r2SCAN run on Ta6BCN (P312) finished: volume = 14 Å³/atom
r2SCAN run on CaAu5 (P6/mmm) finished: volume = 21 Å³/atom
r2SCAN run on LaAg5 (P6/mmm) finished: volume = 21 Å³/atom
r2SCAN run on Ta3Ir4Ga (C2/m) finished: volume = 15 Å³/atom
r2SCAN run on Ba3AgSbO6 (R-3c) finished: volume = 17 Å³/atom
r2SCAN run on Nb3As (Pm-3n) finished: volume = 17 Å³/atom [measured: Nb3As (P42/n): volume = 17.22 Å³/atom (diffraction)]
r²SCAN+rVV10 run on tantalum dioxide fluoride (Imma) finished: volume = 15 Å³/atom
r2SCAN run on Al2V3O8 (P43212) finished: volume = 10 Å³/atom
PBEsol run on Li6Tl2TiO6 (R-3) finished: volume = 12 Å³/atom
r2SCAN run on GdCu8Mg3VSi3Te4Se12 (Pm) finished: volume = 23 Å³/atom
r2SCAN run on CrZr2VN4 (P63/mmc) finished: volume = 11 Å³/atom
r2SCAN run on MnAs2 (Pa-3) finished: volume = 19 Å³/atom
r2SCAN run on Cu2GaAlTe4 (I-4) finished: volume = 27 Å³/atom
r2SCAN run on alpha-silver gallate (R-3m) finished: volume = 12 Å³/atom [measured: AgGaO2 (Pna21): volume = 13.59 Å³/atom (293 K, diffraction)]
r2SCAN run on CaCo2Si2 (I4/mmm) finished: volume = 15 Å³/atom
r2SCAN run on LiLa3SnTe3 (P21/m) finished: volume = 34 Å³/atom
r2SCAN run on KTa4C3N2 (R-3m) finished: volume = 12 Å³/atom
r2SCAN run on Hf2Cd3In2Sn (Pmmm) finished: volume = 21 Å³/atom
r2SCAN run on CuMgSiPN4 (I-4) finished: volume = 10 Å³/atom
r2SCAN run on Li2Zr2O3 (R-3m) finished: volume = 10 Å³/atom
r2SCAN run on BaSrCa5Bi2SiO6 (Fmm2) finished: volume = 21 Å³/atom
r2SCAN run on Ti8C7N (P4332) finished: volume = 10 Å³/atom
r²SCAN+rVV10 run on Ca4Zn2As2Te3 (P-3m1) finished: volume = 26 Å³/atom
r2SCAN run on Zr5B4As2N2 (P-3m1) finished: volume = 14 Å³/atom
r2SCAN run on Be9C3N2 (P2/m) finished: volume = 7 Å³/atom
r2SCAN run on Sr3Y68U2Mo11O144 (P-1) finished: volume = 14 Å³/atom
r2SCAN run on CaTh2Ge2 (P4/mbm) finished: volume = 27 Å³/atom
r²SCAN+rVV10 run on Ta32Se5S8 (C2/m) finished: volume = 18 Å³/atom
r2SCAN run on ZrWC2 (R-3m) finished: volume = 11 Å³/atom
r2SCAN run on RbK3Cu12Se8 (R-3m) finished: volume = 24 Å³/atom
HSEsol run on Ba4SbI5 (C2/m) finished: volume = 49 Å³/atom
r²SCAN+rVV10 run on KReN2 (Cmce) finished: volume = 18 Å³/atom